Calculated properties

Compound, Symmetry, System, Method, Remark, Result, experimental value
trigonal Nb4Ta2C3, P-3m1, "+1.5% uniaxial strain along [1-100], other dimensions held", rev-vdW-DF2, -, calculated electronic band gap 0.00 eV, -
Y4Ga3AlN8, P3m1, -, PBEsol, -, electron band mass 0.25 m_0, -
cubic perovskite cesium cadmium tribromide, Pm-3m, -, SevenNet-0 (machine-learned potential), -, formation energy per atom -1.36 eV per atom, "CsCdBr3 (P63/mmc): formation enthalpy -743 kJ/mol (powder, 298.1 K, solution calorimetry)"
cubic In4ZnCdO8, F-43m, -1% biaxial strain in the (110) plane, PBEsol, -, calculated electronic band gap 1.13 eV, -
rhombohedral Cu8Ag2TaY, R3m, +2% biaxial strain in the (0001) plane, SevenNet-l3i5 (machine-learned potential), -, E(ε) − E(0) 6.459 meV/atom; average in-plane stress (σxx + σyy)/2 (tensile > 0) 3.535 GPa, -
cubic Si5Ge3, P-43m, -2.4% biaxial strain in the (111) plane, MACE-MPA-0 (machine-learned potential), -, volume 20.6 Å³/atom, -
tetragonal Ti2PbBaO6, P4/mmm, at 5 GPa, PBEsol, -, calculated electronic band gap 1.84 eV, -
Ni2In3, P-3m1, +1.5% biaxial strain in the (11-20) plane, PBEsol, -, volume 17.5 Å³/atom, unstrained Ni2In3 (P-3m1): volume 17.65 Å³/atom (diffraction)
SnPtS4, P2/m, -0.75% biaxial strain in the (001) plane, PBE+D3(BJ), -, wavenumber of the lowest-lying optical phonon at the Brillouin zone centre (negative if imaginary) 101.2 1/cm, -
hexagonal V2PbBaO6, P-6m2, -, PET-OMat-S (machine-learned potential), without LO-TO splitting, highest phonon wavenumber at q = 0 (without LO–TO splitting) 648 1/cm, -
orthorhombic NbTa3S10, Pmm2, -, MACE-MPA-0 (machine-learned potential), -, formation energy per atom -0.62 eV per atom, -
cubic Si3P4, I-43d, -, r2SCAN, doubtful, electronic DOS in a window of about ±0.4 eV centered on the Fermi energy 0.206 states/eV per atom, -